DFT results

Ru7B3 [P63mc] by PBEsol -> volume 11.2 Å³ per atom [experimental value: volume 11.37 Å³/atom (diffraction)]
Ni6AlSn2 [P-62m] by MACE-MPA-0 (machine-learned potential) -> volume 13.5 Å³ per atom
AlCuNi [P3m1] by EAM (force field) (remark: doubtful: it relaxed to a cell whose proportions differ from the given one's by over 8%) -> volume 13.1 Å³ per atom
MoNbSe4 [P-6m2], biaxial ε_∥ = +0.75%, (0001) plane by GFN1-xTB (tight binding) (remark: doubtful: it relaxed to a cell whose proportions differ from the given one's by over 8%) -> volume 19.0 Å³ per atom
PdTeSe [C2/m] by PET-OMat-S (machine-learned potential) -> volume 22.9 Å³ per atom
Pt2ZnCaF12 [P-1] by PET-MAD-S 1.6 (machine-learned potential) -> volume 13.3 Å³ per atom
K3Cl2Br [Immm] by PBE -> volume 34.2 Å³ per atom
ZnPbBi2 [P4/mmm] by LDA -> volume 26.2 Å³ per atom
Cr2LaKO6 [P4/mmm] by PET-OMat-S (machine-learned potential) -> volume 11.7 Å³ per atom
PbKBr3 [Pm-3m], at 2 GPa by PET-OMat-S (machine-learned potential) -> volume 38.9 Å³ per atom
Ni2FeMn [Pmmm], biaxial ε_∥ = +1.5%, (010) plane by MACE-MPA-0 (machine-learned potential) -> volume 11.8 Å³ per atom
ordered Sc0.5In0.5N [R-3m] by PBE -> volume 12.3 Å³ per atom
AlGaNP [R3m] by PET-MAD-S 1.6 (machine-learned potential) -> volume 15.5 Å³ per atom
AuNa2P [Cmcm] by PBE+D3 -> volume 21.1 Å³ per atom
HfSiO4 [Cmmm] by PBEsol -> volume 10.2 Å³ per atom [experimental value: HfSiO4 (I41/amd): volume 10.73 Å³/atom (diffraction)]
ordered Mo0.5W0.5S2 [P-6m2] by GFN1-xTB (tight binding) (remark: doubtful: it relaxed to a cell whose proportions differ from the given one's by over 8%) -> volume 17.3 Å³ per atom
ThAu2 [P6/mmm] by MACE-MPA-0 (machine-learned potential) -> volume 23.0 Å³ per atom [experimental value: volume 22.25 Å³/atom (diffraction)]
GeHfO4 [P63mc], P3m1-type order, 100% pairs of dissimilar atoms by SevenNet-0 (machine-learned potential) -> volume 25.6 Å³ per atom [experimental value: GeHfO4 (I41/a): volume 10.34 Å³/atom (diffraction)]
TiRuO3 [R3c], +1% uniaxial strain along [0001] by PBEsol -> volume 10.0 Å³ per atom
TiSi2O6 [C222], at 4 GPa by MACE-MPA-0 (machine-learned potential) -> volume 15.4 Å³ per atom
Cd2SSe [P-4m2] by revPBE -> volume 29.1 Å³ per atom
Sr2HfSnO6 [Fm-3m] by PBE -> volume 14.1 Å³ per atom
CuAu-ordered GaP0.5As0.5 [P-4m2] by GFN1-xTB (tight binding) -> volume 23.2 Å³ per atom
TiZrBa2O6 [P4mm] by PBEsol -> volume 13.6 Å³ per atom
RuCeBa2O6 [Fm-3m] by PBEsol -> volume 14.7 Å³ per atom
Bi3SbTe6 [R3m] by PBE+D3(BJ) -> volume 33.1 Å³ per atom
In3Te2S [P-3m1], +1.5% biaxial strain in the (0001) plane by MACE-MPA-0 (machine-learned potential) -> volume 28.7 Å³ per atom
PbTiCSn [P3m1] by rev-vdW-DF2 -> volume 21.4 Å³ per atom
defect chalcopyrite ZnGa2S4 [I-4] by PBEsol -> volume 20.4 Å³ per atom
NiCo3Si4 [R3] by PBEsol -> volume 10.7 Å³ per atom
PtAg [P63/mmc] by PBEsol -> volume 15.6 Å³ per atom
3R-MoSSe [R3m], -1% uniaxial strain along [11-20] by GFN1-xTB (tight binding) -> volume 18.5 Å³ per atom